According to MACE-MPA-0 (machine-learned potential), Ag has a compression modulus of 82 GPa. Measurements on Ag (Fm-3m) find a bulk modulus of 103.8 GPa (300 K, adiabatic).

At the DFT (LDA) level, ordered Zr0.5Ti0.5Cl4 (P2) shows a compression modulus of 19 GPa.